## Sn₂Pb₂S₃Te [Pmm2], -3.6% uniaxial strain parallel to [100]
GGA-PBEsol results
volume per atom: 26 Å³ per atom

## Co₂YBaO₅ [P4/mmm], without spin polarization
GGA-PBEsol results
volume per atom: 12 Å³ per atom
expt.: Co2YBaO5 (P4/mmm): volume = 12.61 Å³/atom (diffraction)

## triniobium aluminide [P4/mmm]
MACE-MPA-0 (machine-learned potential) results
volume per atom: 18 Å³ per atom

## C16H12N8O2 [P-1]
r2SCAN+D3(BJ) results
volume per atom: 10 Å³ per atom

## silver gallium telluride [I4̄2d], P = 0.5 GPa
GGA-PBEsol results
volume per atom: 30 Å³ per atom
expt.: AgGaTe2 (I-42d) at ambient pressure: volume = 29.51 Å³/atom (diffraction)

## Hf₂OCl₅ [I4/mmm], ε_biax = -2% in the (001) plane
r²SCAN results
volume per atom: 26 Å³ per atom

## AlTi₂SmN [P4/mmm], P = 1.5 GPa
SevenNet-0 (machine-learned potential) results
volume per atom: 17 Å³ per atom

## MnCd₂O₃ [P3̄m1]
PET-OMat-S (machine-learned potential) results
volume per atom: 13 Å³ per atom

## La₄As₂SSe₂ [C2/m]
r²SCAN results
volume per atom: 29 Å³ per atom

## Cu2HgSnSe2Te2 [P1], P1 order with 50% unlike pairs
GGA-PBEsol results
volume per atom: 27 Å³ per atom

## AlPtLaO₆ [P312], ε_biax = -3% in the (101̄0) plane
MACE-MPA-0 (machine-learned potential) results
volume per atom: 13 Å³ per atom

## Hf₃S₃Se₂Te [P3m1]
rev-vdW-DF2 results
volume per atom: 24 Å³ per atom

## Pb₃SeO₆ [R3̄]
SCAN+rVV10 results
volume per atom: 14 Å³ per atom

## SnIn₃Ag₈ [R3m]
HSE results
volume per atom: 20 Å³ per atom

## Al₃In₄Sb₇ [R3m], ε_biax = -1.5% in the (0001) plane
HSE results
volume per atom: 32 Å³ per atom

## Co3Cu3Sn2 [Pmmm], +1% uniaxial strain along [010]
GGA-PBEsol results
volume per atom: 13 Å³ per atom